Simulation summary

We ran PBE on AsIn2N [R3m] and found that its unit cell dimension a is 3.927 Å and its lattice parameter c is 20.02 Å. When Al2Ba3Si2 [Immm] is calculated with PBE, the unit cell dimension a is 4.306 Å, the unit-cell edge length b is 5.108 Å, the lattice parameter c is 20.05 Å, the mass density is 3.932 g/cc, the ⟨d_NN⟩ is 2.969 Å and the minimum interatomic distance is 2.553 Å. When Al2Ba3Si2 (Immm) is measured, a = 4.204, b = 5.081, c = 19.57 Å (diffraction, on the paper's own axes). We ran PBEsol on niobium monophosphide [I4_1md] and found that its unit cell dimension a is 3.320 Å, its lattice parameter c is 11.29 Å, its mass density is 6.611 g/cc, its ⟨d_NN⟩ is 2.519 Å and its minimum interatomic distance is 2.519 Å. Experimentally, it has a = 3.33, c = 11.38 Å (NbAs type) and a density of 6.504 g/cm³ (X-ray). We ran r2SCAN on Ba2HfO6Pb [Fm-3m] and found that its unit cell dimension a is 8.446 Å. When CoGePtSi [P2_1] is calculated with PBEsol, the unit cell dimension a is 4.827 Å, the unit-cell edge length b is 4.542 Å, the lattice parameter c is 4.923 Å, the mass density is 11.06 g/cc, the ⟨d_NN⟩ is 2.376 Å and the interaxial angle β in the conventional cell is 99.39 °. When GeSiO4 [C2221] is calculated with r2SCAN, the unit cell dimension a is 7.034 Å, the unit-cell edge length b is 7.046 Å and the lattice parameter c is 6.939 Å. We ran PBE on Sn replacing Mo (SnMo) (site 1 of 2) in MoN2Ta [P-3m1] (on 1 of 8 sublattice sites) and found that its unit cell dimension a is 5.817 Å, its lattice parameter c is 5.844 Å, its average nearest-neighbor distance at the 6-coordinate dopant site is 2.382 Å and its atomic volume change ΔΩ/Ω_0 is 2.353 %. We ran PBE on BaMg2Sr [Cm] and found that its unit cell dimension a is 13.39 Å, its unit-cell edge length b is 4.068 Å, its lattice parameter c is 6.201 Å, its mass density is 2.912 g/cc, its ⟨d_NN⟩ is 3.438 Å and its interaxial angle β in the conventional cell is 112.5 °. We ran PBEsol on Nb replacing Ti (NbTi) (next to 2 Ge and 8 Si) in GeSi3Ti2 [P2] (6.25% Nb-doped) and found that its unit cell dimension a is 4.824 Å, its unit-cell edge length b is 8.284 Å, its lattice parameter c is 4.909 Å, its average nearest-neighbor distance at the 10-coordinate dopant site is 2.710 Å and its atomic volume change ΔΩ/Ω_0 is 0.282 %. We ran PBE on MgO4Zn3 [R-3m] and found that its unit cell dimension a is 3.051 Å, its lattice parameter c is 29.82 Å, its mass density is 5.894 g/cc, its ⟨d_NN⟩ is 2.149 Å and its minimum interatomic distance is 2.128 Å. When FeHO2 [Pmn2_1] is calculated with PBEsol, the unit cell dimension a is 2.773 Å, the unit-cell edge length b is 4.205 Å and the lattice parameter c is 4.686 Å. When Cu replacing Fe (CuFe) in a sheet of iron thiogallate (on 1 of 4 sublattice sites) is calculated with PBEsol, the unit cell dimension a is 3.605 Å, the thickness between the outermost atoms is 9.094 Å, the average nearest-neighbor distance at the 6-coordinate dopant site is 2.419 Å and the per-atom area change ΔA/A_0 is 0.152 %. We ran r2SCAN+D3(BJ) on BiSbSe2Te [R3m] and found that its unit cell dimension a is 4.171 Å and its lattice parameter c is 29.75 Å. In the lab, it shows a = 4.16, c = 29.41 Å (powder XRD of crushed crystals). When 4H-zinc monosulfide [P6_3mc] (biaxially strained by -1.5% in the (0001) plane) is calculated with PBEsol, the unit cell dimension a is 3.730 Å and the lattice parameter c is 12.52 Å. In the lab, unstrained ZnS (4H, P63mc) shows a = 3.82, c = 12.48 Å. When Cl substituting for F in Ca3PbF8 [Pm-3m] (1 in 16) is calculated with PBE, the unit cell dimension a is 5.750 Å, the average nearest-neighbor distance at the 10-coordinate dopant site is 2.847 Å and the atomic volume change ΔΩ/Ω_0 is 5.701 %. When C2NbTa [P-6m2] is calculated with PBE, the unit cell dimension a is 3.709 Å and the lattice parameter c is 4.431 Å. We ran PBEsol on Al replacing Sn (AlSn) in GeSn [F-43m] (on 1 of 16 sublattice sites) and found that its unit cell dimension a is 6.093 Å, its average nearest-neighbor distance at the 4-coordinate dopant site is 2.499 Å and its atomic volume change ΔΩ/Ω_0 is -1.363 %. We ran PBE on Ge replacing In (GeIn) in half-Heusler InLiSn (on 1 of 8 sublattice sites) and found that its unit cell dimension a is 6.760 Å, its average nearest-neighbor distance at the 4-coordinate dopant site is 2.867 Å and its atomic volume change ΔΩ/Ω_0 is -0.809 %. We ran PBE on Bi replacing Sn (BiSn) in Ge2SiSn [R3m] (25% Bi-doped) and found that its unit cell dimension a is 4.191 Å, its lattice parameter c is 20.83 Å, its average nearest-neighbor distance at the 4-coordinate dopant site is 2.765 Å and its atomic volume change ΔΩ/Ω_0 is 2.377 %. We ran PBE on C replacing N (CN) (next to 6 In) in InN3ScY [P-3m1] (16.7% C-doped) and found that its unit cell dimension a is 3.346 Å, its lattice parameter c is 16.45 Å, its average nearest-neighbor distance at the 6-coordinate dopant site is 2.426 Å and its atomic volume change ΔΩ/Ω_0 is 1.613 %. When Ag replacing Cd (AgCd) in CdMgSTe [P3m1] (with 25% silver and +1% equibiaxial strain parallel to (0001) in the ordered crystal's frame) is calculated with PBE, the unit cell dimension a is 4.427 Å, the lattice parameter c is 7.088 Å, the average nearest-neighbor distance at the 4-coordinate dopant site is 2.684 Å and the atomic volume change ΔΩ/Ω_0 is -0.028 %. When MoSSe3W [P3m1] is calculated with PBE+D3(BJ), the unit cell dimension a is 3.247 Å and the lattice parameter c is 12.59 Å. When GeO4Sn [Cmmm] is calculated with PBEsol, the unit cell dimension a is 6.451 Å, the unit-cell edge length b is 6.563 Å, the lattice parameter c is 3.060 Å, the mass density is 6.546 g/cc, the ⟨d_NN⟩ is 1.929 Å and the mean bond length at the Ge site for 6-fold coordination is 1.924 Å. When HfTiH4 [R-3m] is calculated with PBE, the unit cell dimension a is 3.303 Å, the lattice parameter c is 15.38 Å, the mass density is 7.899 g/cc, the ⟨d_NN⟩ is 1.947 Å and the minimum interatomic distance is 1.899 Å.